Computed values

When BaCdO2 (space group P-4m2) is calculated with r2SCAN+U, the volume is 18.0 Å³ per atom. Experimentally, BaCdO2 (Pnma) has a volume of 16.86 Å³/atom (diffraction).
We ran DFT-r2SCAN on MgB2C2 (space group Pbcn) and found that its volume is 9.4 Å³ per atom.